Calculated properties

1. (110)-oriented chalcopyrite copper indium diselenide surface, slab thickness = 6.1 Å: revPBE+D3 (remark: doubtful: it includes the strain energy of another functional's geometry) surface energy 0.65 J/m2
2. InGaO3 (space group R-3), (0001) surface, 19.1 Å film: PBE0@PBE ionization energy 7.84 eV
3. ZrSnSe4 (space group #12), 2D sheet, layer count 4: r²SCAN density of states within about 0.2 eV of the Fermi level 0.193 states/eV per atom
4. Ta2CuS4 (space group #156): GGA-PBEsol (remark: doubtful) density of states within about 0.4 eV of the Fermi level 0.337 states/eV per atom
5. rock-salt TiN (space group Fm-3m), (001) surface, 10.4 Å film: rev-vdW-DF2 density of states within about 0.2 eV of the Fermi level 0.417 states/eV per atom
6. stannite-type CZTSe, vanadium-for-Sn substitution, substituted fraction x = 1/4: PET-OMat-S (machine-learned potential) substitution energy -0.12 eV
7. ordered ZnS0.75Se0.25 (space group #38), Cl-for-Se substitution (Cl_{Se}), substituted fraction x = 1/4: GGA-PBE lattice constant a 3.920 Å, lattice constant b 7.853 Å, lattice constant c 11.11 Å, mean distance from the doped site to its 4 nearest neighbours 2.603 Å, change in volume per atom 1.752 %
8. SnMgO2 (space group #11), neutral native Sn interstitial (Sn_{i}), 32 atoms per supercell, pure elements as reference: SevenNet-l3i5+D3(BJ) (machine-learned potential) formation energy 1.53 eV
9. chalcopyrite silver gallium sulfide: HSE06@PBE calculated smallest direct gap 1.931 eV; vs observed: band gap 2.65 eV
10. Ge2SSe (space group Pmn21), neutral Ge interstitial, 32-atom cell: LDA calculated widest gap near the Fermi level 0.202 eV, calculated gap between filled and empty levels 0.202 eV; vs observed: undoped Ge2SSe (alloy, Pnma): band gap 1.38 eV (polarised absorption and photoreflectance)
11. (010)-oriented YSc2N3 surface (space group #71), slab thickness = 4.7 Å: GGA-PBE ionization energy 3.11 eV
12. platinum disulfide (space group #164), 2D sheet, 1 monolayer: HSEsol ionization energy 7.13 eV